{"formula": "As16S17", "sg": "P1", "xc": "DD-r²SCANH with spin-orbit coupling", "offset of the lowest direct gap above the band gap computed with DD-r²SCANH [eV]": 0.00}
{"formula": "palladium selenide Pd7Se2", "sg": "#14", "case": "(10-2) slab, slab: large", "xc": "r2SCAN", "S adsorption energy (r2SCAN) [eV]": -1.13}
{"formula": "MnNb2O6", "sg": "Pbcn", "xc": "r²SCAN+U", "formation energy of a surface O vacancy [eV]": 5.46}
{"formula": "MgSb4Te7", "sg": "#164", "xc": "optB86b-vdW", "calculated energy band gap [eV]": 0.12}
{"formula": "red lead (Pb3O4)", "case": "point defect C_i", "xc": "the study of a defect (r²SCAN, against HSE06's band edges)", "defect formation energy (DFE) with E_F at the center of the band gap, under defect-favoring growth conditions [eV]": 3.51, "interstitial formation energy at mid-gap (elemental reference) [eV]": -0.24}
{"formula": "cadmium beryllium selenide Cd4BeSe5", "sg": "#82", "xc": "r2SCAN", "B_0 [GPa]": 56}
{"formula": "AgPtAsS2", "sg": "#36", "case": "(111) slab", "xc": "r²SCAN+rVV10", "E_surf [J m⁻²]": 0.88}
{"formula": "barium indium oxide BaIn2O4", "sg": "#62", "xc": "HSE06", "calculated minimum direct band gap [eV]": 3.49, "calculated band gap including spin-orbit coupling [eV]": 3.35, "experimental value": "BaIn2O4 (monoclinic, P21/c): band gap 2.8 eV (powder, diffuse reflectance)"}
{"formula": "In2AsTe3", "sg": "Immm", "case": "(110) surface", "xc": "RPBE", "E_surf [J m⁻²]": 0.00}
{"formula": "Zn2SeS", "sg": "#115", "xc": "the study of doping limits (r²SCAN, against HSE06's band edges)", "n-type doping limit below the conduction band minimum [eV]": -0.03, "p-type pinning energy relative to the VBM [eV]": -0.41}
{"formula": "BaPt3Si", "sg": "P4mm", "xc": "r2SCAN", "B_0 [GPa]": 127}
{"formula": "inverse Heusler Mn2CoSi", "sg": "#216", "case": "(110) slab", "xc": "r2SCAN", "E_surf [J m⁻²]": 1.93}
{"formula": "barium titanium niobium oxide Ba2Ti3Nb4O18", "sg": "#14", "xc": "r²SCAN+U", "D_calc [g cm⁻³]": 5.20, "ΔE vs. competing phases [meV per atom]": -2}
{"formula": "magnesium cadmium selenide Mg2CdSe3", "sg": "#9", "case": "neutral point defect Vac_Se", "xc": "HSE06", "vacancy-induced change in total magnetic moment [μ_B]": 0.00}
{"formula": "Ru-Be compound RuBe3", "sg": "#139", "case": "(114) slab", "xc": "r2SCAN", "E_surf [J m⁻²]": 2.66}
{"formula": "gallium aluminum antimonide Ga3AlSb4", "sg": "#215", "xc": "HSE06+D3", "formation energy per atom [eV atom⁻¹]": -0.18}
{"formula": "Ga15CrSi16O48", "sg": "#8", "xc": "r2SCAN", "calculated energy band gap [eV]": 1.37}
{"formula": "indium aluminum oxide In3AlO6", "sg": "#206", "xc": "HSE06", "calculated minimum direct band gap [eV]": 3.28, "calculated band gap including spin-orbit coupling [eV]": 3.14}
{"formula": "Cu-Al compound CuAl8", "sg": "#139", "xc": "r2SCAN", "mean formation energy of a set of vacancies [eV]": 0.83}
{"formula": "europium ruthenium hydride Eu2RuH6", "sg": "#225", "xc": "r2SCAN", "maximum on-site magnetic moment [μ_B]": 6.74, "magnetisation μ_0M [T]": 1.57, "ferromagnetic stabilization energy relative to the lowest competing magnetic order [meV per magnetic atom]": 16}
{"formula": "In2GeSe", "sg": "#122", "xc": "HSE06 with spin-orbit coupling where it matters, at 300 K", "m*_DOS,h (HSE06) [m_0]": 1.01}
{"formula": "cesium strontium chloride Cs2SrCl4", "sg": "#139", "xc": "TDDFT on the F centre (PBE0, in an embedded cluster)", "TDDFT ⟨E_abs⟩ of the F center [eV]": 2.06, "position of the lowest-energy component of the F-center band from time-dependent DFT [eV]": 1.91, "F-band splitting from TDDFT [eV]": 0.45}
{"formula": "Hf2BN", "sg": "#63", "case": "dilute solid solution of oxygen", "xc": "PBEsol", "ΔH_sol(O on N site) [eV]": -4.37, "heat of solution of oxygen on the nitrogen sublattice at the solubility limit [eV]": 0.88, "O_N defect relaxation volume ΔV_rel [Å³]": 0.3}
{"formula": "Zn16Se15S", "sg": "#8", "case": "(001) slab", "xc": "r2SCAN", "E_surf [J m⁻²]": 0.39}